delafossite CoPdO2 (R-3m): theory against experiment

### Lattice constant a
| source | value | notes |
|---|---|---|
| measured | 2.831 Å | delafossite 3R, hexagonal setting, powder X-ray diffraction |
| optB88-vdW | 2.852 Å | calculated |
| PBE0 | 2.829 Å | calculated |
| GGA-PBE | 2.861 Å | calculated |
| r²SCAN+D4 | 2.817 Å | calculated |
| r²SCAN+rVV10 | 2.814 Å | calculated |
| GGA-PBEsol | 2.814 Å | calculated |
| vdW-DF-cx | 2.819 Å | calculated |
| revPBE | 2.883 Å | calculated |
| LDA | 2.785 Å | calculated |
| PBE+U | 2.866 Å | calculated |
| RPBE | 2.892 Å | calculated |
| vdW-DF2 | 2.94 Å | calculated |
| HSE06 | 2.829 Å | calculated |
| LAK | 2.887 Å | calculated |

### Band gap
| source | value | notes |
|---|---|---|
| measured | 0 eV | delafossite, metallic, no gap |
| optB88-vdW | 0.00 eV | calculated |
| GGA-PBE | 0.00 eV | calculated |
| LDA+U | 0.00 eV | calculated |
| HSE06 | 0.00 eV | calculated |
| LDA | 0.00 eV | calculated |
| GGA-PBEsol | 0.00 eV | calculated |
| LAK | 0.00 eV | calculated |
| HSEsol+SOC | 0.00 eV | calculated |
| HISS | 0.00 eV | calculated |
| r²SCAN+rVV10 | 0.00 eV | calculated |
| AM05 | 0.00 eV | calculated |
| SOGGA11 | 0.00 eV | calculated |
| r²SCAN | 0.00 eV | calculated |
| rev-vdW-DF2 | 0.00 eV | calculated |

### Resistivity at 300 K
| source | value | notes |
|---|---|---|
| measured | 2.6 μΩ cm | delafossite, in the basal plane, 300 K, transport |
| r²SCAN | 4.859 μΩ cm | calculated |
| GGA-PBEsol | 4.426 μΩ cm | calculated |